[r²SCAN+rVV10] monoclinic ZrMo2SnSe8 [P2/m]: cell volume per atom = 23.2 A^3/atom
[PBEsol] Ba2Ag2Zn4GaPb [C2]: cell volume per atom = 23.1 A^3/atom
[r²SCAN] trigonal Hg2Cd4S3Se3 [P3m1], at 1 GPa: cell volume per atom = 26.9 A^3/atom
[PET-OMAD-S (machine-learned potential)] orthorhombic CsScTe2 [Ama2]: cell volume per atom = 47.9 A^3/atom
[r²SCAN] triclinic SrAg2GeS3Se [P1]: cell volume per atom = 23.4 A^3/atom
[PET-OMat-S (machine-learned potential)] huntite-type YAl3B4O12, at 4 GPa: cell volume per atom = 9.0 A^3/atom [expt.: YAl3B4O12 (R32) at ambient pressure: volume = 9.03 Å³/atom (diffraction)]
[PBEsol] trigonal MgMnTeO6 [P312] (remark: not the ground state): cell volume per atom = 10.8 A^3/atom
[rev-vdW-DF2] monoclinic Fe3Pd [P2/m]: cell volume per atom = 12.6 A^3/atom [expt.: Fe3Pd (Pm-3m): volume = 13.91 Å³/atom (diffraction)]
[PET-MAD-S 1.6 (machine-learned potential)] SrAu4As4 [I4/m]: cell volume per atom = 23.1 A^3/atom
[MACE-MPA-0 (machine-learned potential)] hcp Sc [P63/mmc]: cell volume per atom = 24.3 A^3/atom [expt.: volume = 24.97 Å³/atom (diffraction)]
[r²SCAN+D3(BJ)] monoclinic C8H10 [P21/c], at 4 GPa: cell volume per atom = 6.9 A^3/atom [expt.: C8H10 (P21/c) at ambient pressure: volume = 9.18 Å³/atom (160 K, diffraction)]
[r²SCAN+D3(BJ)] C4H9NO2Se [P-1], +0.5% uniaxial strain along [010]: cell volume per atom = 8.9 A^3/atom
[r²SCAN-L] YIn3AlN5 [R3m]: cell volume per atom = 15.2 A^3/atom
[PBEsol] Hf2TiVO8 [Pmm2], +0.8% uniaxial strain along [010]: cell volume per atom = 12.4 A^3/atom
[PBEsol] tetragonal TaMnNi6 [P4/mmm]: cell volume per atom = 11.4 A^3/atom
[PBEsol] trigonal AlSiSb [P3m1], +3% isotropic strain within the (11-20) plane: cell volume per atom = 27.2 A^3/atom
[r²SCAN] monoclinic CsKNa2Te2 [P21/m]: cell volume per atom = 37.9 A^3/atom
[r²SCAN] MnP-type MoAs [Pnma]: cell volume per atom = 16.3 A^3/atom
[PBEsol] rock-salt LuBi: cell volume per atom = 28.8 A^3/atom
[GFN1-xTB (tight binding)] Ga2AlAs3 [Cmc21], Cmc21 order with 56% unlike pairs: cell volume per atom = 23.2 A^3/atom
[HSE12+SOC] orthorhombic Au2Cu3NiSn2 [Amm2]: cell volume per atom = 15.6 A^3/atom
[MACE-MPA-0 (machine-learned potential)] LaPd2Zn2 [I4/mmm]: cell volume per atom = 19.9 A^3/atom
[PBEsol] rhombohedral ordered In0.375Ga0.625As [R3m], R3m ordering, 12% unlike pairs: cell volume per atom = 24.8 A^3/atom
[SevenNet-l3i5 (machine-learned potential)] FeCo4Pt6Rh [Pmm2]: cell volume per atom = 13.7 A^3/atom